{"compound": "In3GaTe3Se", "space_group": "Cm", "system": "uniaxial strain ∥ [010]: -0.75%", "method": "DFT-PBEsol", "volume [Å³ per atom]": 26.9}
{"compound": "Sb3Te4", "space_group": "P63/m", "method": "PBEsol+D4+SOC", "electronic density of states near the Fermi level (within about 0.4 eV) [states/eV per atom]": 0.492}
{"compound": "IrGe", "space_group": "P63mc", "method": "DFT (LDA)", "enthalpy of formation [eV/atom]": 0.32, "measured": "IrGe (Pnma): formation enthalpy -66.2 kJ/mol (by direct synthesis calorimetry)"}
{"compound": "Ta2Ag", "space_group": "Fmmm", "method": "PET-MAD-S 1.6 (machine-learned potential)", "remark": "doubtful: it relaxed to a cell whose proportions differ from the given one's by over 8%", "modulus of rigidity (Hill average) [GPa]": 51.43, "modulus of elasticity (Hill average) [GPa]": 139.0, "Poisson's ratio (Voigt–Reuss–Hill average)": 0.351, "polycrystalline longitudinal elastic wave velocity vl [km s⁻¹]": 3.908, "vt (polycrystal) [km s⁻¹]": 1.871, "Debye temperature derived from elastic moduli [K]": 240.4}
{"compound": "beta-Bi2O3", "method": "DFT-r2SCAN", "volume [Å³ per atom]": 17.3, "measured": "volume 16.91 Å³/atom (diffraction)"}
{"compound": "Ni8Li", "space_group": "I4/mmm", "method": "r2SCAN+rVV10", "volume [Å³ per atom]": 10.4}
{"compound": "Mg5Zr3", "space_group": "I4/mmm", "system": "-4.5% (001) biaxial strain, out-of-plane dimension fixed", "method": "DFT (LDA)", "electronic density of states near the Fermi level (within about 0.2 eV) [states/eV per atom]": 0.876}
{"compound": "Mn3Ge", "space_group": "P63/mmc", "system": "at 8 GPa", "method": "SOGGA", "magnetic moment [μB per atom]": 1.03, "measured": "Mn3Ge (D0_22, I4/mmm) at ambient pressure: saturation moment per atom 0.23 μB (298 K, composition Mn3.4Ge)"}
{"compound": "SrCu2O2", "space_group": "I41/amd", "system": "under biaxial strain of -2% in the (100) plane", "method": "rigid-ion Morse (force field)", "energy relative to the unstrained structure [meV atom⁻¹]": 6.918, "⟨σ∥⟩ (tension positive) [GPa]": -4.278}
{"compound": "GeSe2", "space_group": "I-42d", "system": "at 2 GPa", "method": "DFT-PBEsol", "remark": "doubtful: it relaxed to a cell whose proportions differ from the given one's by over 8%", "effective mass of electrons [m0]": 0.38}
{"compound": "MgTiCl6", "space_group": "P3", "method": "DFT (LDA)", "remark": "doubtful: it includes the strain energy of another functional's geometry", "enthalpy of formation [eV/atom]": -1.86}
{"compound": "Mg4ScAlO7", "space_group": "P63/mmc", "method": "DFT (LDA)", "calculated energy band gap [eV]": 3.35}